First-principles data

| Formula | Space group | System | Functional | Remark | Result | experimental value |
|---|---|---|---|---|---|---|
| GeSi5 | P21/m | (001) surface, 9.5 Å film, hydrogen-capped | BEEF-vdW | doubtful: it includes the strain energy of another functional's geometry | γ (relative to bulk and molecular H₂) 0.233 J m⁻² | - |
| A15 Mo₃Ir | - | Mo-site Zn, 1 in 24 | PBEsol | - | energy of substitution 0.45 eV | - |
| Mg3 N3 W1 | Cmcm, #63 | - | r²SCAN | - | E_f -0.77 eV/atom | - |
| Ag2 Mg3 Rh1(10-10) surface | P-3m1, #164 | 7.8 Å film | r²SCAN | - | average distance from each atom to its closest neighbor 2.662 Å; slab thickness d between the centres of the outermost atoms 6.745 Å; minimum interatomic distance 2.531 Å | - |
| Mg2Y3Al | P-3m1 | Au substituting for Mg, 1 in 12 | MACE-MPA-0 (machine-learned potential) | - | energy of substitution -1.38 eV | - |
| As2 La2 Rh1 | P6₃/mmc, #194 | - | HSE06 | - | electronic density of states near the Fermi level (within about 0.4 eV) 0.444 states/eV per atom | - |
| Al1 As1 Ga3 P3 | Pmm2, #25 | neutral Ga vacancy (site 2 of 3), 32-atom cell, from the pure elements | HSE06 | doubtful: it includes the strain energy of another functional's geometry | formation energy 5.19 eV | - |
| lead metastannate (PbSnO₃) | C2/m, #12 | (100)-oriented surface, 12.6 Å film | HSE06 | - | computed VBM–CBM gap 3.17 eV | bulk PbSnO3 (Fd-3m): band gap 2.8 eV (powder, UV-vis diffuse reflectance) |
| YbNi2P2 | I4/mmm | (100) surface, 5.8 Å film | HSE06 | - | electronic density of states near the Fermi level (within about 0.2 eV) 0.363 states/eV per atom | - |
| Au8Al | C2/m | - | EAM (force field) | - | cell volume per atom 17.0 A^3/atom | - |
| bichromate of potash (K₂Cr₂O₇) | C2/c, #15 | Cr-site vanadium, 1 in 8 | PBEsol | - | energy of substitution 0.27 eV | - |
| vanadium aluminium carbide MAX phase | P6₃/mmc, #194 | neutral C on the Al site, 32-atom cell, from the pure elements | PBEsol | - | formation energy 4.24 eV | - |